1. CoNi$_2$Zn in #166: DFT-HSE06 density of electronic states g(E) within roughly 0.2 eV on either side of the Fermi level 0.492 states/eV per atom, spin polarisation in the vicinity of the Fermi level -54.21 %, highest spin magnetic moment among all atomic sites 2.090 μ_B
2. Zr2CoGe2 in C2/m, Hf substituting for Zr (15-fold site), 12.5% Hf: DFT-PBEsol density of electronic states g(E) within roughly 0.4 eV on either side of the Fermi level 0.664 states/eV per atom
3. ZrSnS$_4$ in #31, 2D form, thickness of 2 layers: r2SCAN+SOC EA 6.26 eV
4. Hf$_5$Mo$_5$Ge$_6$ in #150, neutral Mo antisite on the Hf site (Mo$_{Hf}$) (8-fold site), 32-atom simulation cell, with respect to the elemental phases: DFT (LDA) (remark: doubtful: it includes the strain energy of another functional's geometry) formation enthalpy 1.17 eV
5. Y6CSe3S2 in C2/m, (010) surface, 17.4 Å film: DFT-r2SCAN density of electronic states g(E) within roughly 0.2 eV on either side of the Fermi level 0.496 states/eV per atom
6. Ba$_2$IrO$_4$ in #123, neutral O vacancy (V$_{O}$), periodic cell with 28 atoms: DFT (LDA) (remark: not the ground state) total spin magnetic moment of the cell 7.976 μ_B, highest spin magnetic moment among all atomic sites 1.478 μ_B
7. Ag$_7$Al$_3$ in #25, (110) surface plane, 7.1 Å thick film: r2SCAN+D3(BJ) (remark: doubtful) density of electronic states g(E) within roughly 0.2 eV on either side of the Fermi level 0.417 states/eV per atom
8. BaAu$_2$GaSi in #129, neutral Ba vacancy (V$_{Ba}$), 30-atom simulation cell, with respect to the elemental phases: vdW-DF-cx (remark: doubtful: it includes the strain energy of another functional's geometry) formation enthalpy 4.35 eV
9. Ga$_2$TeSe in #156, 2D form, thickness of 3 layers: PBE0@PBE calculated min. direct gap 1.929 eV; vs lab value: GaTe0.5Se0.5 (alloy, monoclinic, C2/m): band gap = 1.8 eV (nanostructure, photoluminescence)
10. BaCa$_2$Mg$_2$Sn$_2$ in #166, (10$\bar{1}$1) surface plane, 13.0 Å thick film: HISS work function 3.51 eV
11. Mg$_2$Zn$_3$S$_4$Te in #8, neutral interstitial Cu atom (Cu$_{i}$), periodic cell with 30 atoms: DFT-PBEsol (remark: doubtful: the moment doesn't fit the electron count, so bands are partly filled on this k-mesh) total spin magnetic moment of the cell 0.875 μ_B, highest spin magnetic moment among all atomic sites 0.059 μ_B
12. Y4IrAg3 in P4/mmm: DFT-PBEsol formation energy -0.46 eV atom⁻¹